Simulation summary

We ran r²SCAN on ZB gallium arsenide (remark: without LO-TO splitting) and found that its highest Γ-point phonon frequency is 265 cm^-1. In experiments on GaAs (F-43m), the highest zone-centre phonon is 269 cm⁻¹ (far-infrared ellipsometry).

When delafossite AgN2Ta is calculated with r2SCAN+rVV10 (remark: without LO-TO splitting), the highest Γ-point phonon frequency is 756 cm^-1.

When F6Rb3Tb [P21/c] is calculated with r²SCAN (remark: without LO-TO splitting), the highest Γ-point phonon frequency is 467 cm^-1.

When BNaO4Zr [Pnma] is calculated with r²SCAN (remark: without LO-TO splitting), the highest Γ-point phonon frequency is 1346 cm^-1.